Computed values

chalcopyrite ZnGeN2 (-1% biaxial strain in the (001) plane) was studied in r²SCAN, where its cell volume per atom equals 11.3 Å³ per atom. Measurements on unstrained ZnGeN2 (Pna21) find a volume of 11.40 Å³/atom (diffraction).
Within r²SCAN, zinc-blende GaP is found to have a cell volume per atom of 20.3 Å³ per atom. When it is measured, the volume is 20.24 Å³/atom (diffraction).
Within PBEsol, B2 Ta1 Ti1 (Amm2) is found to have a cell volume per atom of 10.7 Å³ per atom.
F (P21/c) was studied in LDA, where its cell volume per atom equals 11.4 Å³ per atom.
Cd1 Ge1 Rb2 S4 (I-4) was studied in PBEsol, where its cell volume per atom equals 27.9 Å³ per atom.
Within MACE-MPA-0 (machine-learned potential), Cd1 O5 Zn4 (I4/mmm) is found to have a cell volume per atom of 11.0 Å³ per atom.
Mn1 Pd1 Si2 Sr1 (F222) was studied in HSE06 (remark: doubtful), where its cell volume per atom equals 19.0 Å³ per atom.
Pd2 Y1 Zn1 (Fm-3m) was studied in r²SCAN, where its cell volume per atom equals 17.7 Å³ per atom.
Ge1 Te2 (Pbcn) was studied in MACE-MPA-0 (machine-learned potential), where its cell volume per atom equals 30.5 Å³ per atom.
H5 Ir1 Sr2 (I4mm) was studied in r²SCAN, where its cell volume per atom equals 13.9 Å³ per atom.
Li1 Na1 S4 Ta2 (P-3m1) (-1.5% biaxial strain in the (0001) plane) was studied in PET-OMAD-S (machine-learned potential), where its cell volume per atom equals 16.0 Å³ per atom.
Within optB88-vdW, Au1 Pd3 (I4/mmm) (at 8 GPa) is found to have a cell volume per atom of 15.4 Å³ per atom.
Within HSE06, SbAsO4 (I41/a) is found to have a cell volume per atom of 12.1 Å³ per atom. Experimentally, SbAsO4 (P21/m) has a volume of 14.65 Å³/atom (diffraction).
Within r²SCAN, C1 Ge3 Sn2 (P3m1) (-1.2% biaxial strain in the (10-10) plane) is found to have a cell volume per atom of 22.1 Å³ per atom.
Within PBEsol, InGa5As6 (R3) is found to have a cell volume per atom of 23.5 Å³ per atom.
Within PBEsol, Pd2Ga3 (P-3m1) is found to have a cell volume per atom of 16.1 Å³ per atom.